Calculations on Si at the Ga position (Si(Ga)) (site 1 of 2) in monoclinic In3Ga2AlN6 (#8) (1 out of 6) with DFT (r2SCAN) yield a ΔE_sub of -0.48 eV. With DFT (LDA), we obtain for the (001) surface plane of monoclinic YNbO4 (#13) (thickness t = 10.5 Å) (remark: doubtful: it includes the strain energy of another functional's geometry) a surface energy of 1.38 J/m^2. With DFT-PBEsol, we obtain for the (11-20) surface plane of 2H-GaAs (thickness t = 12.0 Å) a surface energy of 0.61 J/m^2. In the lab, GaAs (zinc-blende, F-43m) shows a surface energy of 0.86 J/m² ((110) face). Calculations on the (110) surface of diamond cubic Si (Fd-3m) (3.8 Å film, hydrogen-capped) with DFT-PBEsol yield an ionization potential of 5.09 eV. With PBE+D3, we obtain for cubic Rb3Bi (#225) (remark: doubtful: the gap is so narrow that the bands may be crossed or inverted) a calculated Eg of 0.08 eV. Calculations on Cl substituting for S in Cd2SSe (P4/nmm) (1 in 8) with rVV10 yield a ΔE_sub of -1.11 eV. With DFT-PBE, we obtain for the (11-20) surface plane of WC-type NbN (thickness t = 4.4 Å) a surface energy of 2.91 J/m^2. With PBE+SOC, we obtain for the (001) surface of rock-salt HfC (Fm-3m) (14.0 Å film) a density of electronic states g(E) within roughly 0.2 eV on either side of the Fermi level of 0.146 states/eV per atom. With DFT-PBEsol, we obtain for perovskite BaZrS3 (#62) a calculated Eg of 0.92 eV. When it is measured, the band gap is 1.92 eV (single crystal, 295 K, band-to-band photoluminescence). With PET-OMat-S (machine-learned potential), we obtain for the (100) surface plane of MnP-type PdSi (#62) (thickness t = 5.6 Å) a surface energy of 1.34 J/m^2. Calculations on the (100) surface plane of tetragonal Ta2Si (#140) (thickness t = 9.2 Å) with PET-OMat-S (machine-learned potential) yield a surface energy of 2.91 J/m^2. With DFT-PBEsol, we obtain for trigonal In2AlP2As (#156) a single-crystal elastic constant C13 of 39.17 GPa, a single-crystal elastic constant C33 of 132.2 GPa, a single-crystal elastic constant C44 of 29.89 GPa, a polycrystalline Poisson's ratio ν (Hill average) of 0.288, an empirically estimated Vickers hardness of 5.141 GPa and a longitudinal sound velocity vl (polycrystalline) of 5.068 km s⁻¹. With rev-vdW-DF2, we obtain for orthorhombic TiGaSb (#43) (remark: doubtful: it includes the strain energy of another functional's geometry) a formation enthalpy of -0.28 eV atom⁻¹. Calculations on the (11-20) surface plane of wurtzite AlP (#186) (thickness t = 15.5 Å) with hybrid DFT (HSE06) yield a calculated minimum vertical band gap of 2.643 eV. Experiment gives bulk AlP (F-43m) a smallest direct gap of 3.62 eV. Calculations on a sheet of Al2SeS (R3m) (2 layers) with DFT (LDA) yield a calculated minimum vertical band gap of 2.428 eV. Calculations on cubic ordered Si0.875Ge0.125 (#215) with hybrid DFT (HSE06) yield a calculated Eg of 0.94 eV.